Calculations on Ni4CuAgAl2 (No. 65) with EAM (force field) (remark: doubtful: it relaxed to a cell whose proportions differ from the given one's by over 8%) yield a volume per atom of 13.6 Å³ per atom.

With MACE-MPA-0 (machine-learned potential), we obtain for aluminum phosphate (No. 82) a volume per atom of 16.4 Å³ per atom. When it is measured, the volume is 12.94 Å³/atom (diffraction).

With DFT-PBEsol, we obtain for LaYCu2 (No. 123) a volume per atom of 21.5 Å³ per atom.

With mBEEF, we obtain for MgYPt2Al2 (No. 164) a volume per atom of 18.0 Å³ per atom.